With DFT-HSE06, we obtain for Ba2AgGa (R3m) an E_form of -0.32 eV atom⁻¹.
With GAM, we obtain for InGa3PSb3 (P3m1) a V/N of 30.4 Å³ per atom.
With MACE-MPA-0 (machine-learned potential), we obtain for CsKPdGe2 (P-6m2) a V/N of 43.2 Å³ per atom.
With DFT-HSE06, we obtain for LiC2O2 (C2/m) (+1% biaxial strain parallel to (010)) a computed direct band gap of 4.118 eV, a strain-induced change in total energy of 0.686 meV atom⁻¹ and a direction-averaged in-plane stress σip (positive for tension) of 0.957 GPa.
With SevenNet-l3i5 (machine-learned potential), we obtain for CdTl4P4S (R3m) (external pressure of 1.5 GPa) (remark: without LO-TO splitting) a highest-frequency Γ mode without LO–TO splitting of 312 cm-1.
With DFT-HSE06, we obtain for LiCrO2 (Cmcm) a magnetic moment of 0.00 μB/atom.
Calculations on Nb2Pd3 (Immm) (+3% strain applied along the [010] axis) with HSEsol+SOC yield a computed energy gap of 0.00 eV.
Calculations on K2NiF4-type Rb2MgF4 (I4/mmm) with vdW-DF2 yield a V/N of 17.4 Å³ per atom.
Calculations on InAl2BN4 (P-42m) (+3% biaxial strain parallel to (001)) with TASK yield a computed direct band gap of 2.682 eV.
As measured, AgInTe2 (I-42d) has a formation enthalpy of -115 kJ/mol (at 298 K, by electromotive force measurements). Calculations on AgInTe2 (P-4m2) with rVV10 yield an E_form of -0.21 eV atom⁻¹.
With DFT-HSE06, we obtain for CdY2PbO6 (R3) (at the lattice parameters of CdBi2PbO6) a lowest Γ-point phonon frequency excluding acoustic modes (imaginary reported as negative) of 58.30 cm-1.
With DFT-r2SCAN, we obtain for half-Heusler TaIrGe a direction-averaged hole mass mh (harmonic mean) of 0.642 m_e.
Calculations on BaAu2 (P6/mmm) with DFT-r2SCAN (remark: without LO-TO splitting) yield a highest-frequency Γ mode without LO–TO splitting of 105 cm-1.
With AM05, we obtain for Mo2Ru (P-3m1) an electronic density of states near the Fermi level (within about 0.2 eV) of 1.240 states/eV per atom.
With MACE-MPA-0 (machine-learned potential), we obtain for Rh5Pb (R32) a V/N of 15.3 Å³ per atom.
Measurements on unstrained BaTe (Fm-3m) find a volume of 42.62 Å³/atom (diffraction). Calculations on CsCl-type BaTe (-0.5% biaxial strain parallel to (001)) with PET-OMAD-S (machine-learned potential) yield a V/N of 36.1 Å³ per atom.
With MACE-MPA-0 (machine-learned potential), we obtain for MgZnCdSe3 (P1) a lowest Γ-point phonon frequency excluding acoustic modes (imaginary reported as negative) of 41.03 cm-1.
Calculations on AgCuZn2 (Pmmn) with vdW-DF2 yield a V/N of 16.8 Å³ per atom.
Calculations on Ba2AgAuO4 (C2/m) with DFT-HSE06 yield a transverse elastic wave velocity in the polycrystal of 1.802 km s⁻¹ and a Debye temperature from elastic wave velocities of 231.3 K.
With DFT-r2SCAN, we obtain for ordered Cd0.75Hg0.25Te (Pmm2) (remark: without LO-TO splitting) a highest-frequency Γ mode without LO–TO splitting of 151 cm-1.
Calculations on CdHg3Te2Se2 (C2) with DFT (LDA) yield a highest phonon frequency at q = 0 for the cell used in the calculation of 188.6 cm-1.
Calculations on LaMn2AlGaC (P4mm) with DFT-HSE06 (remark: doubtful; without LO-TO splitting) yield a highest-frequency Γ mode without LO–TO splitting of 428 cm-1.
Calculations on PtCu2Al (F-43m) with DFT-HSE06 yield a V/N of 13.3 Å³ per atom.
Calculations on cubic Laves phase YIr2 with AM05+U yield an electronic density of states near the Fermi level (within about 0.2 eV) of 0.670 states/eV per atom.